## Sn$_2$GeSi$_3$P$_8$ (Pm)
DFT (PBE) results
calculated electronic band gap: 0.0 eV

## HfZr2TiO8 (P2)
GW (G0W0@PBE) results
calculated electronic band gap: 4.7 eV

## aluminium tantalate (AlTaO$_4$) (Cmmm), under biaxial strain of +2% in the (100) plane
GW (G0W0@LDA) results
calculated electronic band gap: 3.8 eV

## calcium titanium oxide (CaTiO$_3$) (P4mm), in the unit cell of PbTiO$_3$
HSE06 hybrid DFT results
calculated electronic band gap: 4.0 eV
observed: unstrained CaTiO3 (Pnma): band gap = 3.6 eV (approximate)

## NiAg (R$\bar{3}$m), uniaxially strained by +1.5% along [0001]
MS2 results
calculated electronic band gap: 0.0 eV

## spinel CuCr$_2$Se$_4$
HSE06 hybrid DFT results
calculated electronic band gap: 0.0 eV
observed: band gap = 0 eV (spinel, metallic, no gap)

## GaAl3O6 (R3)
DFT (PBEsol) results
calculated electronic band gap: 4.8 eV
observed: GaAl3O6 (alloy, R-3c): band gap = 7.88 eV (film, XPS energy-loss onset)

## GeSiO$_4$ (Cmmm), uniaxially strained by +1% along [100]
vdW-DF-C09 results
calculated electronic band gap: 2.4 eV

## sinoite (disilicon dinitride oxide), uniaxially strained by +1% along [100]
HSE06@PBE results
calculated electronic band gap: 6.3 eV

## trizinc diantimonide (Zn$_3$Sb$_2$) (Pn$\bar{3}$m)
PBE+D4 results
calculated electronic band gap: 0.0 eV

## Hf$_3$ZrO$_8$ (Amm2), in the unit cell of Hf$_3$TiO$_8$
HSE06 hybrid DFT results
calculated electronic band gap: 6.2 eV

## LuFe$_2$O$_4$ (C2/m), under biaxial strain of -2% in the (001) plane
PW91 results
calculated electronic band gap: 0.0 eV
observed: LuFe2O4 (R-3m): optical gap = 0.5 eV (roughly, the onset of charge transfer from Fe²⁺ to Fe³⁺, at an unstated temperature, from optical transmittance, on a single crystal)

## ZrTiO4 (I-4m2), -1% biaxial strain in the (001) plane
PBEsol+D3(BJ)-ATM results
calculated electronic band gap: 2.4 eV
observed: unstrained ZrTiO4 (alloy, Pbcn): band gap = 3.65 eV (diffuse reflectance at room temperature)

## Ca$_3$PSb (Pmm2)
HSE06@PBE results
calculated electronic band gap: 1.0 eV

## Al$_2$PAs (P3m1), shear strain of +3.6% between the [1$\bar{1}$00] and [0001] directions
DFT-LDA results
calculated electronic band gap: 1.6 eV

## Ga$_3$As$_2$Sb (P3m1)
PBE+D3(BJ) results
calculated electronic band gap: 0.0 eV

## Hf$_2$TaNbC$_4$ (C2/m), under biaxial strain of -1% in the (001) plane
BLYP results
calculated electronic band gap: 0.0 eV

## Pb$_4$Zn$_2$SeTe$_5$ (Pm), under biaxial strain of -2.4% in the (010) plane
HSE06@PBE results
calculated electronic band gap: 1.0 eV

## alpha-beryllium dibromide, uniaxially strained by +1.5% along [001]
PBE+D3(BJ) results
calculated electronic band gap: 5.3 eV

## ScInO$_3$ (P6$_3$/mmc)
GW (G0W0@PBEsol) results
calculated electronic band gap: 3.4 eV

## Hf2ZrSnSe8, sheet
DFT (PBE) results
calculated electronic band gap: 0.0 eV

## InSbO$_2$S$_2$ (Cmmm)
LDA (VWN) results
calculated electronic band gap: 0.0 eV

## cerium monoantimonide (CeSb) (Fm$\bar{3}$m), under biaxial strain of -1% in the (001) plane
DFT (PBEsol) results
calculated electronic band gap: 0.0 eV
observed: unstrained CeSb (Fm-3m): band gap = 0 eV (a metal, no gap)

## In8Te2Se5S (P3m1)
HSE06@PBE results
calculated electronic band gap: 0.8 eV

## InGa$_4$AlN$_6$ (Cm), uniaxially strained by +2% along [100]
HSE06@PBE results
calculated electronic band gap: 2.8 eV

## Pb$_2$Mn$_2$PAs (Pmm2)
DFT (PBEsol) results
calculated electronic band gap: 0.0 eV

## MgCoO$_2$ (Cm)
HSE06 hybrid DFT results
remark: not the ground state
calculated electronic band gap: 2.7 eV

## tantalum digermanide (TaGe$_2$) (P6$_2$22)
r2SCAN+SOC results
calculated electronic band gap: 0.0 eV
observed: band gap = 0 eV (C40, a metal, no gap)

## YCd$_3$ (Fm$\bar{3}$m)
DFT-LDA results
calculated electronic band gap: 0.0 eV

## Ga$_2$B$_4$N$_5$P (P3m1), in the unit cell of Al$_2$B$_4$N$_5$P
rev-vdW-DF2 results
calculated electronic band gap: 0.0 eV

## LN (LiNbO$_3$) (Pna2$_1$), under biaxial strain of +1.2% in the (001) plane
HSE06@PBE results
calculated electronic band gap: 5.0 eV
observed: unstrained LiNbO3 (R3c): optical gap = 3.81 eV (optical absorption)

## Se5Te (C2)
PBE+D3(BJ) results
calculated electronic band gap: 0.3 eV